First-principles data

Within r²SCAN, V6CrAl in Pm-3 is found to have an occupation n_3d per V atom of 4.0, a V 3d-band center vs. E_F (occupied states) of -1.40 eV, an occupation n_3d per Cr atom of 5.1, a Cr 3d-band center vs. E_F (occupied states) of -1.74 eV, an occupation n_3p per Al atom of 2.6 and an Al 3p-band center vs. E_F (occupied states) of -2.66 eV.
K3Tm2BiTe6 in C2/m was studied in r2SCAN+rVV10 shifted to the HSE06 gap, where its zero-frequency electronic refractive index equals 2.70, its high-frequency dielectric constant equals 7.27, its n(589 nm) equals 3.05, its Δn (long-wavelength limit) equals 0.225, its optical anisotropy Δn (589 nm) equals 0.376 and its Abbe no. equals 5.3.
Within r²SCAN, Ta2S in Pbcm is found to have a CIE 1976 lightness of 78, a CIELAB a* of 0.00, a CIE 1976 b* coordinate of 3 and a chroma C* of 3.
Ag5F8 in C2/m was studied in HSE06, where its calculated bandgap E_g for a single spin orientation equals 2.70 eV.
KScW2O8 in C2/c was studied in r²SCAN, where its SOC-corrected cohesive energy equals 6.27 eV atom⁻¹.
Within r²SCAN, L21 MgNi2Sn is found to have an occupation n_3d per Ni atom of 9.1, a Ni 3d-band center vs. E_F (occupied states) of -1.82 eV, an occupation n_5s per Sn atom of 1.5, a Sn 5s-band center vs. E_F (occupied states) of -8.61 eV, an occupation n_5p per Sn atom of 3.5 and a Sn 5p-band center vs. E_F (occupied states) of -4.04 eV.
Within r²SCAN, ordered PdSn0.25Si0.75 in Pm is found to have a cell volume per atom of 16.0 Å³/atom.
The 99Ru Mössbauer spectrum of TaCoRuSn in F-43m was studied in r²SCAN, where its ruthenium isomer shift referenced to metallic ruthenium equals -0.28 mm/s and its quadrupole coupling eQV_zz at the Ru site equals 0.00 mm/s.
FeAlTeO6 in P-31c was studied in r2SCAN+U, where its d_NN(Al–O) equals 1.90 Å, its d_NN(Te–O) equals 1.92 Å and its d_NN(Fe–O) equals 2.07 Å.
YAu2ZnGa in I-4m2 was studied in r²SCAN, where its occupation n_4d per Y atom equals 2.1, its Y 4d-band center vs. E_F (occupied states) equals -2.71 eV, its occupation n_5d per Au atom equals 9.6, its Au 5d-band center vs. E_F (occupied states) equals -5.26 eV, its occupation n_3d per Zn atom equals 10 and its Zn 3d-band center vs. E_F (occupied states) equals -7.63 eV.
Within r²SCAN, MoMnIrSi in F-43m is found to have a C11 of 371 GPa, a C12 of 172 GPa and a C44 of 126 GPa.
ordered Hf0.5Ti0.5O2 in P21212 was studied in r²SCAN, where its first-order pressure coefficient of the electronic gap equals 20.9 meV/GPa, its calculated band-gap deformation potential dE_g/d ln V equals -4.58 eV, its calculated dE_g^dir/d ln V equals -4.58 eV and its bulk modulus under hydrostatic loading equals 219 GPa. When Hf0.5Ti0.5O2 (columbite-type (alpha-PbO2), disordered cations, Pbcn) is measured, the bulk modulus is 147 GPa (ceramic, 300 K, high-pressure x-ray diffraction).
MgTe in Pm-3n was studied in r2SCAN+rVV10, where its d_NN(Mg–Te) equals 2.80 Å.
Within r²SCAN, Ca2Pt4AgSi3 in P-4m2 is found to have a Bader partial charge averaged over Ca sites of 1.46 e, a Bader partial charge averaged over Pt sites of -1.41 e, a Bader partial charge averaged over Ag sites of -0.04 e and a Bader partial charge averaged over Si sites of 0.92 e.
Within r2SCAN+rVV10, PtSnS3 in Pnma is found to have a N(E_F) of 0.065 per eV per atom.
Within r2SCAN+rVV10, Sr2Ac2S5 in Cmce is found to have a cell volume per atom of 26.7 Å³/atom.
BaNiRhAs2 in I-4m2 was studied in r²SCAN, where its resistivity–mean free path product along the worst axis equals 27.4 ×10⁻¹⁶ Ω m².
Within r2SCAN+rVV10, TlIn2PaBr8 in P2/m is found to have an occupation n_6d per Pa atom of 2.6, an occupation n_5f per Pa atom of 1.6, a VBM-referenced center of mass of the occupied Pa 5f partial DOS of -2.60 eV, an occupation n_4p per Br atom of 5.2 and a VBM-referenced center of mass of the occupied Br 4p partial DOS of -2.91 eV.
Within r²SCAN, Sr2Mg5Al5 in Pmmm (remark: metallic, and in good metals electrons carry most of the heat) is found to have a B/G of 1.37, a longitudinal sound velocity v_L of 5.92 km/s, a speed of sound (transverse waves) of 3.60 km/s, an average acoustic velocity of 3.98 km/s, a θ_D of 414 K and a minimum lattice thermal conductivity κ_min of 0.89 W/m·K.
Y2Ni2Ag in Cmmm was studied in r²SCAN, where its V_zz at the Y nucleus equals 3.59 ×10²¹ V/m², its quadrupole asymmetry parameter for yttrium equals 0.85, its V_zz at the Ni nucleus equals 4.84 ×10²¹ V/m², its quadrupole asymmetry parameter for nickel equals 0.35, its unsigned quadrupole coupling constant (QCC) of Ni equals 19.0 MHz and its highest Ni NQR frequency equals 9.66 MHz.
Within r²SCAN, Ba5SrAg3 in C2/m is found to have a d_NN(Sr–Ag) of 3.18 Å and a d_NN(Ba–Ag) of 3.24 Å.
chalcopyrite MgSnP2 was studied in HSE06, where its calculated energy gap equals 2.10 eV.
Within r²SCAN, 121Sb Mössbauer spectroscopy of Pd3Ag2Sb2 in R-3m is found to have an antimony isomer shift referenced to InSb of -0.57 mm/s, a quadrupole coupling eQV_zz at the Sb site of -3.68 mm/s, a V_zz at the Sb nucleus of 8.40 ×10²¹ V/m² and a quadrupole asymmetry parameter for antimony of 0.00.
Sr2RhIr3As4 in P-4m2 was studied in r²SCAN, where its cell volume per atom equals 18.8 Å³/atom.